| Compound | Symmetry | System | Method | Result | experimental value |
|---|---|---|---|---|---|
| triclinic C28H12F4N4O2S2 | P-1 | at 2 GPa | HSE06+D3 | lattice constant a 6.679 Å; lattice parameter b 7.658 Å; cell parameter along the c axis 11.33 Å; crystal density 1.822 g/cm3; mean nearest-neighbor separation 1.234 Å; minimum first-shell distance around F 1.325 Å | C28H12F4N4O2S2 (P-1): a = 7.971, b = 11.72, c = 7.066 Å (single crystal, 298 K, single-crystal X-ray diffraction, on the paper's own axes) |
| monoclinic C6F4I2 | P21/c | -2% biaxial strain in the (001) plane | HSE06+D3 | lattice constant a 7.982 Å; lattice parameter b 5.937 Å; cell parameter along the c axis 9.553 Å; crystal density 2.995 g/cm3; mean nearest-neighbor separation 1.466 Å; minimum first-shell distance around F 1.336 Å | C6F4I2 (P21/c): a = 6.219, b = 11.617, c = 5.788 Å (180 K, X-ray diffraction, on the paper's own axes) |
| rhombohedral SiBiSe3 | R-3 | - | HSE06+D3 | lattice constant a 6.789 Å; crystal density 5.636 g/cm3; mean nearest-neighbor separation 2.418 Å | - |
| hexagonal RhAuSe2 | P63/mmc | - | HSE06 | lattice constant a 3.723 Å; cell parameter along the c axis 14.59 Å; crystal density 8.682 g/cm3; mean nearest-neighbor separation 2.435 Å; minimum first-shell distance around Au 2.421 Å; distance from gold to the furthest atom in its first coordination sphere 2.421 Å | - |
| tetragonal SnMgCs2Te4 | I-42m | - | PBEsol | lattice constant a 9.051 Å; cell parameter along the c axis 7.394 Å; crystal density 5.040 g/cm3; mean nearest-neighbor separation 3.017 Å | - |
| rhombohedral Ni3CrTe4 | R3m | spins 120° spiral | PBEsol | lattice constant a 7.919 Å; cell parameter along the c axis 9.717 Å; crystal density 6.972 g/cm3; mean nearest-neighbor separation 2.459 Å | - |
| tetragonal Al3Ni2 | I4/mmm | - | r2SCAN | lattice constant a 2.966 Å; cell parameter along the c axis 14.14 Å; crystal density 5.296 g/cm3; mean nearest-neighbor separation 2.457 Å; minimum first-shell distance around Al 2.435 Å; distance from aluminum to the furthest atom in its first coordination sphere 2.966 Å | Al3Ni2 (P-3m1): density 4.9 g/cm³ |
| monoclinic Sc5GeSeS4 | C2/m | +2.4% biaxial strain in the (010) plane | r2SCAN | lattice constant a 12.19 Å; lattice parameter b 5.221 Å; cell parameter along the c axis 7.699 Å; crystal density 3.607 g/cm3; mean nearest-neighbor separation 2.619 Å; minimum first-shell distance around Se 2.676 Å | - |
| tetragonal PdNi5 | P4/mmm | spins ferromagnetic | r2SCAN | lattice constant a 2.550 Å; cell parameter along the c axis 10.46 Å; crystal density 9.759 g/cm3; mean nearest-neighbor separation 2.462 Å | - |
| hexagonal Kr | P63/mmc | at 2 GPa | HSE06+D3 | lattice constant a 3.776 Å; cell parameter along the c axis 6.169 Å; crystal density 3.653 g/cm3; mean nearest-neighbor separation 3.776 Å; minimum first-shell distance around Kr 3.776 Å; distance from krypton to the furthest atom in its first coordination sphere 3.777 Å | Kr (P63/mmc): a = 4 Å (film, 26 K); Kr (fcc, Fm-3m) at ambient pressure: density 3.07 g/cm³ |
| TiSn3SSe7 | P3m1 | at 3 GPa | r²SCAN+D3(BJ) | lattice constant a 3.699 Å; cell parameter along the c axis 23.29 Å; crystal density 5.950 g/cm3; mean nearest-neighbor separation 2.629 Å; minimum first-shell distance around Sn 2.576 Å; distance from tin to the furthest atom in its first coordination sphere 2.669 Å | - |
| CsTlTaCl6 | P3m1 | -1.5% biaxial strain in the (0001) plane | r2SCAN | lattice constant a 7.003 Å; cell parameter along the c axis 6.048 Å; crystal density 4.725 g/cm3; mean nearest-neighbor separation 2.623 Å; minimum first-shell distance around Tl 3.267 Å; distance from thallium to the furthest atom in its first coordination sphere 3.508 Å | - |
| zircon-type HfSiO4 | - | - | r2SCAN | lattice constant a 6.556 Å; cell parameter along the c axis 5.966 Å; crystal density 7.009 g/cm3; mean nearest-neighbor separation 1.704 Å; minimum first-shell distance around Hf 2.105 Å; distance from hafnium to the furthest atom in its first coordination sphere 2.259 Å | a = 6.573, c = 5.964 Å (hafnon), density 7 g/cm³ (tetragonal, 298 K) |
| orthorhombic LiCo2Zr2 | Immm | -3% uniaxial strain along [010] | r2SCAN | lattice constant a 4.140 Å; lattice parameter b 5.107 Å; cell parameter along the c axis 7.304 Å; crystal density 6.607 g/cm3; mean nearest-neighbor separation 2.410 Å; minimum first-shell distance around Zr 2.548 Å | - |
| orthorhombic Ga3InPSb3 | Amm2 | -1.5% biaxial strain in the (100) plane | r2SCAN | lattice constant a 4.339 Å; lattice parameter b 8.442 Å; cell parameter along the c axis 11.97 Å; crystal density 5.455 g/cm3; mean nearest-neighbor separation 2.516 Å; minimum first-shell distance around Sb 2.583 Å | - |
| monoclinic C10H24N2NiO6 | C2 | at 3 GPa | r²SCAN+rVV10 | lattice constant a 9.301 Å; lattice parameter b 5.752 Å; cell parameter along the c axis 12.37 Å; crystal density 1.740 g/cm3; mean nearest-neighbor separation 1.110 Å; minimum first-shell distance around Ni 2.024 Å | C10H24N2NiO6 (C2): a = 9.85, b = 6.428, c = 13.097 Å (single crystal, 150 K, single-crystal X-ray diffraction, on the paper's own axes) |